Q: What does r2SCAN give for antiperovskite Sc3InN in Pm-3m?
A: The formation energy per atom is -1.27 eV per atom.

Q: What does r2SCAN give for Ti5TaC5O in C2/m?
A: The formation energy per atom is -1.31 eV per atom.

Q: What does r2SCAN give for Pb7Ti8SiO24 in #8?
A: The formation energy per atom is -2.53 eV per atom.

Task: estimate the r2SCAN result for Mn4Co8Ga3As in #166.
Answer: formation energy per atom -0.24 eV per atom

Q: What does r2SCAN give for SrMn2As2 in #139?
A: The formation energy per atom is -0.93 eV per atom.

Task: estimate the r2SCAN+rVV10 result for Ag2TeBr6 in R-3.
Answer: formation energy per atom -0.41 eV per atom

Q: What does r2SCAN give for Gd3NiSi2 in Pnma?
A: The formation energy per atom is -0.76 eV per atom.

Q: What does PBEsol give for ScTaGe in #129?
A: The formation energy per atom is -0.64 eV per atom.

Task: estimate the r2SCANh result for Sr24Sb7(BO3)8As in P-3m1.
Answer: formation energy per atom -2.61 eV per atom

Task: estimate the r2SCAN result for Pt3Cu2 in R-3m.
Answer: formation energy per atom -0.15 eV per atom

Task: estimate the r2SCAN result for Sr23Hf4RuO32 in Cmmm.
Answer: formation energy per atom -3.06 eV per atom

Task: estimate the r2SCAN result for BaGeTeO6 in #149.
Answer: formation energy per atom -1.98 eV per atom

Task: estimate the r2SCAN+rVV10 result for BaPt5 in #191.
Answer: formation energy per atom -0.54 eV per atom

Q: What does r2SCAN give for Zr4AgN2 in Cmcm?
A: The formation energy per atom is -1.16 eV per atom.

Q: What does r2SCAN give for MoTc2B in #63?
A: The formation energy per atom is -0.32 eV per atom.

Q: What does r2SCAN give for La2Pd3Au4 in #63?
A: The formation energy per atom is -0.78 eV per atom.

Task: estimate the r2SCAN result for Zr8GeSi7 in P-1.
Answer: formation energy per atom -0.96 eV per atom

Task: estimate the r2SCAN result for PbBiO(PO4) in #2.
Answer: formation energy per atom -1.93 eV per atom

As measured, Mg3(AsO4)2 (phase not stated) has a formation enthalpy of -3091.3 kJ/mol (298 K).
Q: What does r2SCAN+U give for Mg3(AsO4)2 in #64?
A: The formation energy per atom is -2.32 eV per atom.

Task: estimate the r2SCAN+rVV10 result for ZnGa2SiP4 in #121.
Answer: formation energy per atom -0.45 eV per atom

Task: estimate the r2SCAN+rVV10 result for BaRh4As12 in Im-3.
Answer: formation energy per atom -0.59 eV per atom

Experimentally, BiF3 (Pnma) has a formation enthalpy of -899.6 kJ/mol (solution calorimetry).
Task: estimate the r2SCAN+rVV10 result for BiF3 in Pnma.
Answer: formation energy per atom -2.67 eV per atom

Q: What does r2SCAN give for Hf2Rh5Ga in #55?
A: The formation energy per atom is -0.96 eV per atom.

Task: estimate the r2SCAN result for Fe2ReAl in #123.
Answer: formation energy per atom -0.14 eV per atom

Q: What does r2SCAN+rVV10 give for Lu4AlN3 in #194?
A: The formation energy per atom is -1.67 eV per atom.

Task: estimate the PBEsol result for Zr5C4 in R-3m.
Answer: formation energy per atom -0.84 eV per atom

Task: estimate the r2SCAN result for CsSrI3 in Cmcm.
Answer: formation energy per atom -1.92 eV per atom

Task: estimate the r2SCAN result for Sm3TaO7 in C2221.
Answer: formation energy per atom -3.65 eV per atom

Task: estimate the r2SCAN result for lacunar spinel GaTa4Se8.
Answer: formation energy per atom -0.88 eV per atom

Task: estimate the r2SCAN+rVV10 result for BaIn2Se4 in #125.
Answer: formation energy per atom -1.24 eV per atom

Q: What does r2SCANh give for MgHg15Cd16O32 in C2/m?
A: The formation energy per atom is -0.88 eV per atom.

Task: estimate the r2SCAN result for A15 W.
Answer: formation energy per atom 0.11 eV per atom